Simulation summary

When gallium(III) arsenide (GaAs) [P4_2/mnm] (+3.6% biaxial strain in the (001) plane, other dimensions held) is calculated with LDA, the computed VBM–CBM gap is 0.00 eV. In experiments on unstrained GaAs (F-43m), the band gap is 1.43 eV (bulk).
We ran HSE06 on CuCdGaS3 [Cm] (on the lattice of CuCdAlS3) and found that its computed VBM–CBM gap is 1.49 eV.
We ran evGW0@r2SCAN on zirconium(IV) sulfide (ZrS2) [R-3m] (-3% biaxial strain in the (0001) plane) and found that its computed VBM–CBM gap is 1.51 eV. In experiments on ZrS2 (P-3m1), the band gap is 1.68 eV (n-type).
When Sr2CdTeO6 [Fm-3m] is calculated with GGA-PBEsol, the computed VBM–CBM gap is 1.35 eV. Experiment gives Sr2CdTeO6 (P21/c) a band gap of 3.8 eV (powder, diffuse reflectance).